Computed values

1. Pb$_3$ZrTi$_2$O$_9$ in #25, -3% biaxial strain parallel to (010): GGA-PBEsol longest center-to-vertex distance in the Zr coordination polyhedron 2.199 Å, (010) out-of-plane strain 2.179 %
2. ZnGeN$_2$ in #160: GGA-PBEsol average volume per atom 12 A^3/atom; vs experiment: ZnGeN2 (Pna21): volume 11.40 Å³/atom (diffraction)
3. Ca$_2$HfZrS$_6$ in #146: PET-OMAD-S (machine-learned potential) average volume per atom 23 A^3/atom
4. calcite-type GaBO$_3$, +3% biaxial strain parallel to (10$\bar{1}$0): r²SCAN CBM effective mass 0.53 m0
5. Al2Te3 in R3: PBEsol+D3(BJ) CBM effective mass 0.27 m0
6. ScTaO4 in P21, +4.5% biaxial strain in the (100) plane: r²SCAN directional harmonic mean hole mass ⟨1/m$_h$*⟩⁻¹ 1.053 m0
7. In$_3$GaTe$_2$Se$_2$ in #156, uniaxially strained by -0.8% along [11$\bar{2}$0]: SevenNet-l3i5+D3(BJ) (machine-learned potential) average volume per atom 31 A^3/atom
8. NaLuAl$_4$ in #6, keeping the NaScAl$_4$ lattice: GGA-PBEsol N(E) within ~0.2 eV of E$_F$ 0.439 states/eV per atom
9. GaAlB$_2$N$_4$ in #38, uniaxially strained by +1% along [100]: r²SCAN computed energy gap 3.7 eV
10. Ge$_3$HfO$_8$ in #71, uniaxially strained by -1.5% along [010]: LDA (VWN) computed smallest valence-to-conduction band gap at the same k-point 1.657 eV
11. Mo2S3Te in Imm2, +1.6% uniaxial strain along [100]: PBE+D3(BJ) computed smallest valence-to-conduction band gap at the same k-point 0.580 eV
12. Ge$_2$CO$_6$ in #5, +1.6% biaxial strain parallel to (001): GGA-PBEsol average volume per atom 11 A^3/atom